| formula | space group | case | method | remark | result | lab value |
|---|---|---|---|---|---|---|
| C8H5NiS5 | P21 | pressurized to 1.5 GPa | PBEsol+SOC | - | total magnetic moment per atom 0.05 μ_B/atom | - |
| YLuAg4O8 | I-4 | - | GGA-PBEsol | - | average DOS within approximately ±0.4 eV of the Fermi level 0.525 states/eV per atom | - |
| CrRu3 | Pm-3m | lattice parameters set to CrCo3 values | r2SCAN+SOC | - | calculated band gap Eg 0.00 eV | - |
| CdO2Zn | Pmmn | - | GGA-PBEsol | - | cell volume per atom 11.4 A^3/atom | - |
| In4NP2Sb | Pm | - | PET-MAD-S 1.6 (machine-learned potential) | - | elastic-constant Debye temperature TD 255.7 K | - |
| IrPbZr | P-62m | - | HSE06 | - | average DOS within approximately ±0.2 eV of the Fermi level 0.154 states/eV per atom | - |
| Al5NiTaTi | P4/mmm | - | r²SCAN | - | average DOS within approximately ±0.2 eV of the Fermi level 0.604 states/eV per atom; electron spin polarization in an energy window around EF 15.41 %; isotropic shear modulus μ (Hill approximation) 83.80 GPa; Young's modulus E in the Hill approximation 208.1 GPa; elastic constant C11 206.2 GPa; elastic constant C12 128.1 GPa | - |
| Heusler AlCo2Ti | - | uniaxial strain ∥ [001]: +3% | GGA-PBEsol | - | cell volume per atom 12.0 A^3/atom | - |
| MgSiO3 post-perovskite | Cmcm | - | r2SCAN+D3(BJ) | doubtful: it includes the strain energy of another functional's geometry | formation energy -2.84 eV per atom | MgSiO3 (I): formation enthalpy = -1548.9 kJ/mol (298.15 K, HF solution calorimetry) |
| Ca2Co7LuP3 | I-4m2 | - | MACE-MPA-0 (machine-learned potential) | without LO-TO splitting | highest phonon wavenumber at q = 0 (without LO–TO splitting) 386 cm-1 | - |
| AlB2-type VB2 | P6/mmm | - | LDA | - | average DOS within approximately ±0.2 eV of the Fermi level 0.383 states/eV per atom; average electron speed at the Fermi level 5.141 10⁵ m/s | - |
| AgAl4IrSc2 | Amm2 | ε_biax = -1% in the (010) plane | r²SCAN | - | cell volume per atom 17.3 A^3/atom | - |
| Hf3ZrO8 | I-42m | +1% biaxial strain in the (001) plane | GGA-PBEsol | - | cell volume per atom 11.2 A^3/atom | - |
| MoW3Te8 | Imm2 | +2% biaxial strain in the (010) plane, other dimensions held | LAK | doubtful | mh* (harmonic average over directions) 1.127 m0 | - |
| Cr3Sn2Te8 | C2/m | - | GGA-PBEsol | - | crystallographic density Dx 6.501 g/cm³; mean nearest-neighbour (NN) spacing 2.721 Å; lattice parameter a 14.81 Å; b 7.747 Å; length of lattice vector c 6.644 Å; lattice parameter β (conventional cell) 108.6 deg | - |
| α-carbon tetrafluoride | - | pressurized to 6 GPa | HSE06+D3 | - | cell volume per atom 9.9 A^3/atom | CF4 (C2/c) at ambient pressure: volume = 13.32 Å³/atom (diffraction) |
| Hf2Se6Ta | R-3 | - | r2SCAN+D3(BJ) | - | lattice parameter a 6.318 Å; length of lattice vector c 18.64 Å; crystallographic density Dx 7.822 g/cm³; mean nearest-neighbour (NN) spacing 2.616 Å; minimum first-shell distance around Se 2.606 Å; maximum first-shell bond length around selenium 2.654 Å | - |
| F6LiNiRb2 | Fm-3m | FM ordering | GGA-PBEsol | - | lattice parameter a 8.081 Å; crystallographic density Dx 4.412 g/cm³; mean nearest-neighbour (NN) spacing 2.113 Å | - |
| tetragonal platinum(II) sulfide | - | ε_biax = -0.75% in the (001) plane | rSCAN | - | cell volume per atom 18.5 A^3/atom | unstrained PtS (P42/mmc): volume = 18.36 Å³/atom (diffraction) |
| Mn3Co4Al | Fmmm | - | GGA-PBEsol | - | total magnetic moment per atom 1.50 μ_B/atom | - |
| Ga6SSe3Te2 | P3m1 | - | B1WC | - | calculated minimum vertical band gap 1.225 eV | - |
| C2Ge5Si5 | Cm | uniaxial strain ∥ [010]: +1.6% | r²SCAN | - | lattice parameter a 19.03 Å; b 3.696 Å; length of lattice vector c 6.408 Å; crystallographic density Dx 4.110 g/cm³; mean nearest-neighbour (NN) spacing 2.146 Å; minimum first-shell distance around Si 1.974 Å | - |
| MgO8Sb4 | P-1 | - | r2SCAN+D3(BJ) | - | formation energy -1.58 eV per atom | - |
| O6RuSr2Zn | I4/m | - | r²SCAN | - | average DOS within approximately ±0.2 eV of the Fermi level 0.412 states/eV per atom; electron spin polarization in an energy window around EF 100 %; isotropic shear modulus μ (Hill approximation) 44.68 GPa; Young's modulus E in the Hill approximation 121.9 GPa; elastic constant C11 232.9 GPa; elastic constant C12 82.56 GPa | - |